DFT results

LDA gives trigonal K2Mg2O7Si2 (P-31m, No. 162) a calculated energy band gap of 5.31 eV. HSE predicts that Pb4SnSe5 (C2/m) has a volumetric mass density of 7.697 g/cm^3, a ⟨dNN⟩ of 3.052 angstrom, a cell length a of 14.40 angstrom, a unit-cell parameter b of 4.342 angstrom, a unit-cell parameter c of 10.64 angstrom and a ∠(a, c) of the conventional cell of 119.5 degrees. r²SCAN predicts that zinc-blende GeSi (under uniaxial strain of +0.75% in the [110] direction) (remark: without LO-TO splitting) has a top zone-centre optical mode of 416 1/cm. In the lab, Si0.5Ge0.5 (diamond-type random alloy, Fd-3m) shows a highest zone-centre phonon of 490 cm⁻¹ (film, 300 K, Raman scattering). TPSS predicts that trigonal NbS8Sn3 (P-3m1, No. 164) (at a pressure of 0.5 GPa) has a D(E) averaged from about 0.4 eV below to about 0.4 eV above EF of 0.293 states/eV per atom. PET-OMat-S (machine-learned potential) gives tetragonal Bi2Ca2SSr2 (I4/mmm, No. 139) (remark: without LO-TO splitting) a top zone-centre optical mode of 373 1/cm. HSE gives CdZn2Te3 (P3m1) a calculated energy band gap of 1.73 eV. PET-MAD-S 1.6 (machine-learned potential) predicts that CaMg2Hg2 (I4/mmm) has a C11 of 43.59 GPa, a C12 of 45.99 GPa, a C13 of 37.18 GPa, a C33 of 85.10 GPa and a C44 of 21.74 GPa. r2SCAN+SOC gives monoclinic GaI4K2Na (P2/m, No. 10) a volume per atom of 39.8 Å³/atom. GGA-PBEsol gives PtNiGeSi (Pmm2) (at 5 GPa) a calculated energy band gap of 0.00 eV. rVV10 predicts that monoclinic BiInS6Sb2 (Cm, No. 8) (remark: without LO-TO splitting) has a top zone-centre optical mode of 277 1/cm. r²SCAN predicts that tetragonal FeNbO6Pb2 (P4/mmm, No. 123) has a total magnetic moment per atom of 0.48 μB/atom. WC predicts that tetragonal MgSc2Zr (P4/mmm, No. 123) has a volume per atom of 22.9 Å³/atom.